compound  space group  case  theory  result  experimental value
scandium titanium chromium boride ScTiCrB6  Pmma  -  DFT (PBE)  crystal density 4.38 g/cc; decomposition energy ΔEd (compound minus competing phases) 19 meV/atom; cohesive energy (E_coh) 6.48 eV/atom; DOS(EF) 0.14 per eV per atom  -
ordered K0.5Na0.5NO3  R3m  -  r2SCANh  ΔEf -0.99 eV/atom  -
Na2Ba2OTe2  I4/mmm  -  r2SCAN+rVV10  decomposition energy ΔEd (compound minus competing phases) 22 meV/atom  -
lithium vanadium oxide Li2VO3  P-1  -  r2SCAN+U  maximum spin polarization of the current over all directions 0.0 %; largest altermagnetic band splitting 0.00 eV; average altermagnetic (AM) splitting of opposite-spin bands 0.000 eV  -
TaB2C  Pmma  -  r2SCAN meta-GGA  average volume per atom 9.0 A^3/atom  -
barium protactinium oxide BaPa2O6  P-3m1  -  r2SCAN meta-GGA  crystal density 8.64 g/cc; decomposition energy ΔEd (compound minus competing phases) -22 meV/atom; cohesive energy (E_coh) 7.30 eV/atom  -
strontium cobalt oxide Sr2Co2O5  Pmc21  -  r2SCAN+U  maximum local magnetic moment 2.83 Bohr magnetons; saturation magnetization 0.00 T; energy of the lowest non-ferromagnetic order relative to the ferromagnetic state -171.1 meV per magnetic atom  SrCoO2.5 (Ima2): ordered moment = 3.12 μB (for Co, give or take 0.13, the larger of two, on the octahedral site, at 10 K, by neutron diffraction, on a powder)
NaCoSi2O6  Pbca  -  r2SCAN meta-GGA  net magnetization 0.00 μ_B/atom  -
SrMg3Pt3Sn2 intermetallic  Cmcm  -  DFT (PBE)  average volume per atom 22.9 A^3/atom  -
Mg3Ni6SiB2  R-3m  -  r2SCAN meta-GGA  crystal density 5.64 g/cc; cohesive energy (E_coh) 4.60 eV/atom; DOS(EF) 0.401 per eV per atom  -
monoclinic gadolinium(III) oxide  C2/m  -  r2SCAN+rVV10  average volume per atom 14.3 A^3/atom  Gd2O3 (Ia-3): volume = 15.80 Å³/atom (293 K, diffraction)
Rb5S2Cl  Pnma  -  HSE06 hybrid DFT  calculated VBM–CBM gap 2.47 eV  -
LaYPS  I41md  -  r2SCAN meta-GGA  bulk modulus K 86 GPa  -
KTlO2  R-3m  -  r2SCAN meta-GGA  shear modulus G 33 GPa; Young's modulus (Y) 87 GPa  -
iron iridium technetium oxide Fe2IrTcO8  Cmm2  -  r2SCAN meta-GGA  net magnetization 0.00 μ_B/atom  -
cerium nickel aluminum germanide Ce3Ni4Al8Ge14  P-3m1  -  the learned potential PET-OMATPES, at its own relaxed structure and not DFT's  equilibrium volume predicted by a machine-learned interatomic potential 19.30 A^3/atom; MLIP formation energy (MLIP-relaxed structures) -0.380 eV/atom; formation energy with respect to competing phases, with relaxations and energies from the same ML interatomic potential 74 meV/atom  -
SrSn2ICl5  Ama2  -  HSE06 hybrid DFT  calculated lowest direct bandgap 3.45 eV  -
NiFeO(AsO4)  C2/c  -  HSE06 hybrid DFT  average volume per atom 11.7 A^3/atom  -
thallium actinium indium telluride Tl2AcInTe4  I-42m  -  r2SCAN+rVV10  crystal density 7.85 g/cc; decomposition energy ΔEd (compound minus competing phases) 54 meV/atom; cohesive energy (E_coh) 3.51 eV/atom  -
rubidium lithium iron fluoride Rb2LiFeF6  P4/mmm  -  r2SCAN+U  crystal density 4.08 g/cc; decomposition energy ΔEd (compound minus competing phases) 43 meV/atom  -
α-palladium dichloride  -  -  HSE06 hybrid DFT  calculated VBM–CBM gap 2.33 eV  -
yttrium iron boride YFe2B2  I4/mmm  compare: mixture  DFT (PBEsol)  V0 (PBEsol) 11.85 A^3/atom; E_f (PBEsol) -0.489 eV/atom; maximum atomic moment m_max at the PBEsol level 0.63 Bohr magnetons  -
K2Hg3Ge2S8  C2  -  HSE06 hybrid DFT  calculated VBM–CBM gap 2.33 eV  band gap = 2.7 eV (monoclinic)
cesium beryllium telluride Cs2BeTe2  Ibam  -  HSE06 hybrid DFT  calculated VBM–CBM gap 3.25 eV  -